| Formula | Space group | measured | Functional | Remark | Atomic volume [Å³/atom] |
|---|---|---|---|---|---|
| Bi₂VSbO₈ | I4̄, tetragonal | - | GGA-PBEsol | - | 13.1 |
| BeTlCl₃ | C2/m, monoclinic | - | HSE | - | 27.3 |
| TiRh₅Ga₄ | P4/mmm, tetragonal | - | MACE-MPA-0 (machine-learned potential) | doubtful: it relaxed to a cell whose proportions differ from the given one's by over 8% | 14.1 |
| InGa3Al8As12 | Cm | - | PET-OMAD-S (machine-learned potential) | - | 23.3 |
| BaMnWO₆ | P312, trigonal | - | HSE | - | 14.4 |
| Mg₃AuZn₂ | P4/mmm, tetragonal | - | PET-OMat-S (machine-learned potential) | - | 18.0 |
| BeCu₂SnS₄ | C2, monoclinic | - | PET-MAD-S 1.6 (machine-learned potential) | - | 18.4 |
| Ta₂Rh | I4/mcm, tetragonal | - | PET-OMAD-S (machine-learned potential) | - | 16.6 |
| ErMnO3 | Pnma | ErMnO3 (P63cm): volume = 12.32 Å³/atom (293 K, diffraction) | CHGNet 0.3.0 (machine-learned potential) | - | 11.5 |
| Zn₃Hg₃Se₄Te₂ | Cm, monoclinic | - | Stillinger-Weber (force field) | - | 27.2 |
| Co₄NiCu₂ | R3m, rhombohedral | - | MACE-MPA-0 (machine-learned potential) | - | 11.2 |
| CsRb₄I₅ | Immm, orthorhombic | - | PET-OMat-S (machine-learned potential) | - | 54.3 |